Calculated properties

With r2SCAN, we obtain for Mg2PdZn5 [I4/mmm, tetragonal] a density of states within about 0.4 eV of the Fermi energy of 0.291 states/eV per atom.

With BEEF-vdW, we obtain for SrPd3CuAg [P6_3/mmc, hexagonal] a density of states within about 0.4 eV of the Fermi energy of 0.416 states/eV per atom and an E_mix (ref. SrPd3Cu2 and SrPd3Ag2, both P6/mmm) of 24.72 meV per atom.

Calculations on a neutral vacancy on the Mg sublattice in Mg2Ga3AlO8 [C2/m, monoclinic] (28-atom cell) with HSE06 yield a calculated largest energy gap near the Fermi level of 2.661 eV, a calculated energy gap between occupied and unoccupied states of 0.617 eV, a total spin magnetic moment of the cell of 2 μ_B and a maximum local spin moment of 0.426 μ_B.

Calculations on Sb incorporated on the Bi sublattice in BiTaO4 (bismuth tantalate) [Pnc2, orthorhombic] (1 in 4) with GW (G0W0@r2SCAN) yield a calculated largest energy gap near the Fermi level of 4.200 eV and a calculated energy gap between occupied and unoccupied states of 4.200 eV. Measurements on undoped BiTaO4 (P-1) find a band gap of 2.77 eV (powder, UV-visible diffuse reflectance).

Calculations on Sr7PbO8 [Fm-3m, cubic] with vdW-DF-C09 (remark: doubtful: it includes the strain energy of another functional's geometry) yield a ΔEf of -2.90 eV/atom.

With HSE06, we obtain for LiPoO2Br(010) [P2_1/m, monoclinic] (8.2 Å film) a valence band maximum below the vacuum level of 7.15 eV.

Calculations on TiMo3 [Fm-3m, cubic] with PBEsol yield a ΔEf of -0.13 eV/atom.

With PET-MAD-S 1.6 (machine-learned potential), we obtain for LaZrCu [Cmcm, orthorhombic] a modulus of rigidity (Hill average) of 22.87 GPa, an isotropic Young's modulus in the Voigt–Reuss–Hill (VRH) scheme of 60.79 GPa, a ν (Hill average) of 0.329, a longitudinal wave velocity of the polycrystalline aggregate of 3.580 km/s, a polycrystalline shear wave velocity of 1.808 km/s and a θD from elastic constants of 211.5 K.

Calculations on a neutral vacancy on the Rb sublattice (next to 2 Br, 3 Cl and 1 H) in Rb4HCl2Br [P2/m, monoclinic] (32-atom cell) with r2SCAN+D3(BJ)-ATM yield a total spin magnetic moment of the cell of 1 μ_B and a maximum local spin moment of 0.374 μ_B.

Calculations on V substituting for Mo in Mo2Ga2C [P63/mmc] (6.25% V) with PBEsol yield a density of states within about 0.4 eV of the Fermi energy of 0.437 states/eV per atom.

Calculations on a (10-10)-oriented film of Ti2ZnN (about 13 Å thick, with Hf for the outermost Ti) with optPBE-vdW yield a density of states within about 0.2 eV of the Fermi energy of 0.586 states/eV per atom.

With vdW-DF-cx, we obtain for ZrAg4(001) [Immm, orthorhombic] (14.5 Å film) a calculated E_gap of 0.00 eV.

With HSE06, we obtain for Mg6Rh2Pd(0001) [P-3m1, trigonal] (16.9 Å film) a calculated E_gap of 0.00 eV.

Calculations on ZrSn4S2Se8 [P1, triclinic] with HSE06+D3(BJ) yield a calculated largest energy gap near the Fermi level of 0.855 eV and a calculated energy gap between occupied and unoccupied states of 0.855 eV.

Calculations on neutral antisite In on the Ga sublattice (site 2 of 3) in In4Ga3AlSb8 [Cm, monoclinic] (32-atom cell, from the pure elements) with r2SCAN yield an E_form of -0.09 eV.

With r2SCAN+D4, we obtain for Rb2HgO2 [I4/mmm, tetragonal] a ΔEf of -1.17 eV/atom.

Calculations on Fe3Co2Ni3B4 [Cm, monoclinic] with PBEsol yield a calculated density of 8.175 g/cm³, a mean nearest-neighbour distance of 2.094 angstrom, an a-axis lattice constant of 6.992 angstrom, a unit-cell edge length b of 4.185 angstrom, a unit-cell parameter c of 7.006 angstrom and an angle β between the conventional lattice vectors a and c of 90.19 deg.

With r2SCAN, we obtain for a neutral vacancy on the Ni sublattice (site 2 of 4) in TiNi9Si2 [P4/mmm, tetragonal] (48-atom cell) a density of states within about 0.4 eV of the Fermi energy of 0.575 states/eV per atom.

With r2SCAN, we obtain for Pd7Ag6(10-11) [R-3m, rhombohedral] (13.3 Å film) a density of states within about 0.2 eV of the Fermi energy of 0.639 states/eV per atom.

With PBEsol, we obtain for YNiCu [Pmma, orthorhombic] a ΔEf of -0.30 eV/atom.

With HSE03, we obtain for Sc4ZrRh5 [P4/mmm, tetragonal] a density of states within about 0.2 eV of the Fermi energy of 0.416 states/eV per atom.

Calculations on a two-dimensional (2D) nanosheet of PtS2 (platinum disulfide) with r2SCAN yield a valence band maximum below the vacuum level of 6.64 eV.

Calculations on HfTiZr2Se2Te6 [P1, triclinic] with r2SCAN+D3(BJ) yield a calculated density of 6.417 g/cm³, a mean nearest-neighbour distance of 2.724 angstrom, an a-axis lattice constant of 7.656 angstrom, a unit-cell edge length b of 7.683 angstrom, a unit-cell parameter c of 7.756 angstrom and an average distance from Hf to its 6 nearest neighbors of 2.830 angstrom.

With OFR2, we obtain for Sc incorporated on the Ca sublattice in CaIn3 [P6_3/mmc, hexagonal] (1 in 6) a density of states within about 0.4 eV of the Fermi energy of 0.496 states/eV per atom.

With r2SCAN-L, we obtain for Pd2GaS3 [Cm] a density of states within about 0.4 eV of the Fermi energy of 0.330 states/eV per atom.

Calculations on CrMo2CN2 [P-6m2] with r2SCAN yield an a-axis lattice constant of 2.837 angstrom and a unit-cell parameter c of 8.181 angstrom.

With r2SCAN+SOC, we obtain for Ti4BiN2S(11-20) [P-6m2, hexagonal] (8.0 Å film) a calculated E_gap of 0.00 eV.

With r2SCAN, we obtain for a neutral vacancy on the Ag sublattice in Ca2AgGa5 [P2_1/m, monoclinic] (32-atom cell, from the pure elements) an E_form of 0.86 eV.

Calculations on NpAl4(100) [Imma, orthorhombic] (8.8 Å film) with PBEsol (remark: not the ground state) yield a work function φ of 3.78 eV.

With PBEsol, we obtain for Hf2NbVN4 [Cm, monoclinic] a density of states within about 0.2 eV of the Fermi energy of 0.269 states/eV per atom.

With r2SCAN, we obtain for a neutral H interstitial in SnSSe [R3m] (24-atom cell, from the pure elements) an E_form of 0.52 eV.

With r2SCAN+rVV10, we obtain for a two-dimensional (2D) nanosheet of HfSnS4 [C2/c, monoclinic] (2 layers) a conduction-band effective mass of 0.45 mₑ.